Computed values

crystal, symmetry, case, functional, result, measured
Rb2SiSeS2, C2/m, -, r2SCAN+rVV10, density 3.14 g/cm³; energy above competing phases 18 meV/atom; cohesive energy 3.80 eV/atom, -
Rh2HfSi, "P6_3/mmc, no. 194", -, PBE, density 10.73 g/cm³; energy above competing phases 39 meV/atom; cohesive energy 6.50 eV/atom; states at Fermi level 0.54 per eV per atom, -
LuOsB4, "Cmmm, no. 65", no spin, r2SCAN, volume 9.9 Å³/atom, -
Sr3Rh8B6, "Fmmm, no. 69", -, r2SCAN, computed band gap 0.00 eV, "band gap = 0 eV (a metal, no gap)"